{"compound": "intermetallic MnCo2Al3", "space_group": "Cmmm, orthorhombic", "method": "HISS", "remark": "not the ground state", "calculated E_gap [eV]": 0.00}
{"compound": "Ba2SrCaAg", "space_group": "P4/mmm", "method": "HISS+SOC", "calculated E_gap [eV]": 0.00}
{"compound": "K2MgSiS4", "space_group": "I-42m, tetragonal", "method": "DD-r2SCANH", "calculated E_gap [eV]": 5.91}
{"compound": "intermetallic Mg4IrCu", "space_group": "I422, tetragonal", "method": "LAK", "calculated E_gap [eV]": 0.00}
{"compound": "Al4P3As", "space_group": "R3m", "method": "r²SCAN", "calculated E_gap [eV]": 1.66}
{"compound": "MgY2GeO6", "space_group": "R-3, rhombohedral", "method": "HSE", "calculated E_gap [eV]": 6.81}
{"compound": "LaLu3N2Se2F2", "space_group": "Cm, monoclinic", "system": "+1% equibiaxial strain in (010), other strain components zero", "method": "HSE", "calculated E_gap [eV]": 2.41}
{"compound": "LiAuP2 (lithium gold phosphide)", "space_group": "C2/m, monoclinic", "method": "HSE", "calculated E_gap [eV]": 0.76}
{"compound": "Zn2SeTe", "space_group": "P3m1, trigonal", "system": "P = 1 GPa", "experiment": "ZnSe0.5Te0.5 (alloy, F-43m) at ambient pressure: band gap = 2.12 eV", "method": "HSE", "calculated E_gap [eV]": 1.49}
{"compound": "CdZrSeO6", "space_group": "P312, trigonal", "method": "GW (G₀W₀@r2SCAN)", "calculated E_gap [eV]": 3.28}
{"compound": "intermetallic HfIrGa", "space_group": "F-43m, cubic", "method": "HSE", "calculated E_gap [eV]": 0.00}
{"compound": "silicon phosphide", "space_group": "R3m, rhombohedral", "system": "+2% axial strain in the [1-100] direction", "experiment": "unstrained SiP (Cmc21): band gap = 1.71 eV", "method": "OFR2", "calculated E_gap [eV]": 0.15}
{"compound": "indium sulfide", "space_group": "Imm2, orthorhombic", "system": "-1% axial strain in the [100] direction", "experiment": "unstrained In2S3 (β, I41/amd): band gap = 2.0 eV (direct)", "method": "HSE12", "calculated E_gap [eV]": 2.21}
{"compound": "intermetallic Pd4Au3Al", "space_group": "I4/mmm, tetragonal", "system": "lattice fixed to that of Pd4Zn3Al", "method": "HISS+SOC", "calculated E_gap [eV]": 0.00}
{"compound": "Sc2GaAlN4", "space_group": "C2/m", "system": "at 8 GPa", "method": "LDA", "calculated E_gap [eV]": 0.94}
{"compound": "Co3NiCu8", "space_group": "P-3m1", "method": "HSEsol", "calculated E_gap [eV]": 0.00}